Benchmark for K3MoO3(PO4) (C2/m)

### Volume
| source | value | notes |
|---|---|---|
| DFT (r2SCAN) | 15.37 Å³/atom | calculated |
| expt. | 15.26 Å³/atom | 293 K, diffraction |